Computed values

Q: What does r2SCAN+rVV10 give for MgSbO₂F in P2₁/m, monoclinic (-1% [001] uniaxial strain)?
A: The volume per atom is 13.1 Å³ per atom.

Q: What does TM give for AgHfPO₅ in C2/c, monoclinic?
A: The volume per atom is 12.9 Å³ per atom.

Task: estimate the DFT (LDA) result for Nb₂WCN₂ in Pm, monoclinic.
Answer: volume per atom 10.5 Å³ per atom

Q: What does vdW-DF3-opt1 give for TiRuAl₂ in F4̄3m, cubic?
A: The volume per atom is 14.2 Å³ per atom.

Task: estimate the r2SCAN+D3(BJ)-ATM result for MgZrZnSn in Pmmm, orthorhombic.
Answer: volume per atom 19.3 Å³ per atom

Q: What does PET-OMat-S (machine-learned potential) give for NbW in Fd3̄m, cubic?
A: The volume per atom is 17.1 Å³ per atom.

Q: What does SCAN+rVV10 give for NiSnSb in R3̄m, rhombohedral?
A: The volume per atom is 20.4 Å³ per atom.

Task: estimate the rev-vdW-DF2 result for TiO2-II in Pbcn.
Answer: volume per atom 10.4 Å³ per atom
Experiment gives TiO2 (P42/mnm) a volume of 10.41 Å³/atom (diffraction).